orthorhombic ordered MgS0.2Se0.8 (Immm), P = 4 GPa | DD-RSH-CAM | theoretical minimum direct energy gap 3.181 eV
GaAlN2 (P4/mmm), -3% uniaxial strain along [100] | PBEsol | n_avg (long-wavelength limit, mean over directions) 2.525
triclinic Ir4BiSb3P4 (P1) | PBEsol | formation energy from the elements -0.55 eV/atom
orthorhombic FePt5 (Cmmm) | PBEsol+SOC | net magnetization 0.74 μ_B/atom
tetragonal TaPt6Al (P4/mmm) | MACE-MPA-0 (machine-learned potential) (remark: without LO-TO splitting) | highest phonon wavenumber at q = 0 (without LO–TO splitting) 227 1/cm
CsRbH2Cl4 (I422) | HSE06 | V/N 29.4 Å³ per atom
tetragonal Co5SbTe2 (I4/mmm) | r2SCAN+rVV10 | bulk modulus K 56 GPa
monoclinic ordered LaYP0.5Sb0.5Bi (P2/m), +2.4% (100) biaxial strain, out-of-plane dimension fixed | r2SCAN+SOC | near-Fermi-level density of states (DOS, window half-width ≈ 0.2 eV) 0.140 states/eV per atom
tetragonal CoNi8 (I4/mmm) | r²SCAN | unit-cell parameter a 7.371 Å | c lattice constant 3.490 Å | ρ_calc 9.255 g cm⁻³ | average nearest-neighbor distance 2.443 Å
tetragonal ordered Mg0.5Cd0.25Zn0.25Te (P-4m2) | PET-OMAD-S (machine-learned potential) | minimum optical phonon frequency ω_min at the Γ point (imaginary modes negative) 31.91 1/cm
trigonal KLaBaF6 (P3) | PBEsol | formation energy from the elements -3.79 eV/atom
orthorhombic CdZnPbO4 (Imma) | PBEsol | G_VRH 46.15 GPa | E_VRH 123.8 GPa | VRH Poisson's ratio 0.341 | longitudinal wave velocity of the polycrystalline aggregate 4.908 km s⁻¹ | speed of sound (shear waves, polycrystal) 2.412 km s⁻¹ | ΘD (elastic) 339.3 K
monoclinic CoNi2Fe3 (C2/m) | PBEsol | net magnetization 1.69 μ_B/atom
CdHe2SnF6 (Fm-3m) | HSE06 | bulk modulus K 70 GPa
orthorhombic ordered YSc0.5In0.5N2 (Cmmm), biaxial ε∥ = -2.4%, (001) plane | PET-OMat-S (machine-learned potential) | ΔE vs. the undeformed cell 17.68 meV atom⁻¹ | average in-plane stress (σxx + σyy)/2 (tensile > 0) -8.974 GPa
V-phase Sc2AlSi2 | LDA | formation energy from the elements -0.80 eV/atom
trigonal TeAsI (P3m1) | LDA | elastic stiffness constant C13 14.97 GPa | elastic stiffness constant C33 32.76 GPa | elastic stiffness constant C44 13.79 GPa | VRH Poisson's ratio 0.245
TiIrPtNi (Pmmm) | PBEsol+DMFT | long-time d-shell moment in the paramagnet (maximum over sites) 0.179 Bohr magnetons | highest instantaneous on-site magnetic moment of the d electrons 1.565 Bohr magnetons | mass enhancement m*/m 1.329
rhombohedral ordered GaSe0.5S0.5 (R3m) | PBEsol on HSE06 bands+SOC | one-third of the trace of the electron mobility tensor at room temperature 102.4 cm² V⁻¹ s⁻¹ | basal-plane component of the electron mobility tensor at room temperature 101.4 cm² V⁻¹ s⁻¹ | c-axis electron mobility at room temperature 104.3 cm² V⁻¹ s⁻¹ | Tr(μh)/3 at room temperature 79.39 cm² V⁻¹ s⁻¹ | mobility of holes parallel to the basal plane at room temperature 27.42 cm² V⁻¹ s⁻¹ | μh,c (300 K) 183.3 cm² V⁻¹ s⁻¹; vs expt.: GaSe0.5S0.5 (alloy, P63/mmc): electron mobility = 80 cm²/(V s) (1.5e+12 carriers per cm³, 295 K, Hall mobility, Hall effect)
Ca2Au3Si (R-3m) | r²SCAN | electrical resistivity at 300 K 19.2 micro-ohm cm
tetragonal TiNbAu (P4/nmm), +1.6% [100] uniaxial strain | PBEsol (remark: without LO-TO splitting) | highest phonon wavenumber at q = 0 (without LO–TO splitting) 246 1/cm
tetragonal In3As2P (I-4m2) | PBEsol0 | theoretical minimum direct energy gap 0.992 eV; vs expt.: In3As2P (alloy, F-43m): band gap = 0.7 eV (0 K, transmission edge and photoluminescence)
tetragonal HfPt4 (I4/m) | r²SCAN | formation energy from the elements -0.79 eV/atom
cubic ordered Mg0.75Hg0.25S (P-43m) | GAM | V/N 24.1 Å³ per atom
monoclinic silver carbonate (P21/m), biaxial ε∥ = -0.75%, (010) plane | LDA | theoretical energy band gap 0.37 eV; vs expt.: unstrained Ag2CO3 (monoclinic, P21/m): band gap = 2.36 eV (powder, UV-vis diffuse reflectance)
FeGa (Cmcm) | r2SCAN+rVV10 (remark: not the ground state) | formation energy from the elements 0.04 eV/atom
orthorhombic ordered Rb0.5Li0.5Br (Immm), -1.5% [100] uniaxial strain | DD-r2SCANH | theoretical energy band gap 7.33 eV
tetragonal BaCa2LaAu (P4/mmm) | r2SCAN+rVV10 | near-Fermi-level density of states (DOS, window half-width ≈ 0.2 eV) 0.999 states/eV per atom
monoclinic Cu2ZnSnSeS3 (Cm) | PBEsol | bulk modulus K 76 GPa
trigonal AlB2P3 (P3m1), uniaxial ε_[0001] = +1.5%, ε⊥ = 0 | PET-OMat-S (machine-learned potential) | ΔE vs. the undeformed cell 2.893 meV atom⁻¹ | stress along the uniaxial loading direction (positive for tension) 4.249 GPa
orthorhombic ordered TiTaSi0.25Ge0.75 (Amm2) | HSE03 | near-Fermi-level density of states (DOS, window half-width ≈ 0.4 eV) 0.470 states/eV per atom
orthorhombic Li2GeSe3 (Imm2), biaxial ε∥ = +1%, (001) plane | HSE06 | theoretical energy band gap 1.53 eV